Computed values

Crystal & Symmetry & System & Theory & Remark & Result & experiment \\
\hline
Ba2CaReO6 & I4/m & - & HSE & - & computed band gap 0.00 eV & - \\
TiCo₂Sn & P4/mmm & -0.5% biaxial strain in the (001) plane & GGA-PBEsol & - & lowest optical phonon at the zone centre (negative if imaginary) 139.2 cm⁻¹ & - \\
ScBiS3 & R3c & +1% biaxial strain in the (0001) plane & DFT-LDA & - & computed smallest direct gap 1.559 eV & - \\
SnGe₁₂Si & R3m & at 4 GPa & HSE & - & computed smallest direct gap 0.381 eV & - \\
LiO₈ & Cm & - & r²SCAN & - & density of states within about 0.2 eV of the Fermi level 0.273 states/eV per atom & - \\
GeSi6C & Amm2 & - & r²SCAN & - & reflectance at 589 nm 34.44 %; refractive index at 589 nm 3.830; extinction coefficient at 589 nm 0.195; refractive index at 193 nm 1.327; extinction coefficient at 193 nm 2.940 & - \\
BeGa2Te4 & I-4 & -1% biaxial strain in the (001) plane & PBEsol+D3(BJ) & - & computed band gap 0.91 eV & - \\
Ti3NbC3 & Cmcm & - & HSE & - & density of states within about 0.4 eV of the Fermi level 0.289 states/eV per atom & - \\
RbBrI₆ & R-3m & - & GGA-PBEsol & - & hole mass (harmonic mean over directions) 1.440 m_e; shear modulus (Hill average) 4.22 GPa; Young's modulus (Hill average) 10.99 GPa; elastic constant C11 12.35 GPa; elastic constant C12 4.76 GPa & - \\
C4TeS5 & Pc & at 2 GPa & rVV10 & - & computed smallest direct gap 0.826 eV & - \\
UPSe & P4/nmm & - & r²SCAN & - & volume 21.8 Å³/atom & volume 21.30 Å³/atom (diffraction) \\
SrMnO₃ (strontium manganese trioxide) & R-3c & - & r²SCAN & not the ground state & volume 11.0 Å³/atom & SrMnO3 (P63/mmc): volume 11.64 Å³/atom (diffraction) \\
CsHI₂ & I4/mcm & -0.5% uniaxial strain along [100] & HSE & - & computed smallest direct gap 4.844 eV; hole mass (harmonic mean over directions) 0.984 m_e; energy relative to the unstrained cell 0.030 meV/atom; uniaxial stress, positive in tension -0.044 GPa & - \\
SrCaFeN₂ & C2/m & -2.25% uniaxial strain along [100] & PBEsol+DMFT & - & computed band gap 0.33 eV & - \\
Hg₄SnS₅ & R-3m & - & r²SCAN & - & computed band gap 0.00 eV & - \\
Hf2CrMn3 & R-3m & +2.4% biaxial strain in the (10-10) plane & AM05 & - & net moment 0.32 μB/atom & - \\
MoCo₄Al₅ & P4/mmm & - & PET-OMat-S (machine-learned potential) & - & volume 12.3 Å³/atom & - \\
NbRe₃S₄Se₄ & P-6m2 & - & HSE06+D3(BJ) & doubtful: it includes the strain energy of another functional's geometry & energy of formation -0.46 eV/atom & - \\
AgIr2Cu21 & P2/m & - & HSE & - & energy of formation 0.07 eV/atom & - \\
LaOs₂In₂B & P4/mmm & - & r²SCAN & - & density 11.17 g/cm³; mean distance to the nearest neighbour 2.488 Å; lattice constant a 4.320 Å; lattice constant c 6.051 Å; mean distance from the Os site to its 2 nearest neighbours 2.160 Å & - \\
Ba3WO6 & Fm-3m & - & GGA-PBEsol & - & volume 17.0 Å³/atom & - \\
Na₂SnI₄ & Cmmm & - & DFT-LDA & - & shear modulus (Hill average) 8.41 GPa; Young's modulus (Hill average) 21.44 GPa; Poisson's ratio (Hill average) 0.274; longitudinal speed of sound in a polycrystal 2.417 km/s; transverse speed of sound in a polycrystal 1.349 km/s & - \\
Ir₃Sn₄ & C2/m & -3.6% uniaxial strain along [100] & PET-OMAD-S (machine-learned potential) & - & energy relative to the unstrained cell 12.26 meV/atom; uniaxial stress, positive in tension -5.359 GPa & - \\
InAl2 & P-3m1 & - & rSCAN & doubtful: it includes the strain energy of another functional's geometry & energy of formation 0.17 eV/atom & - \\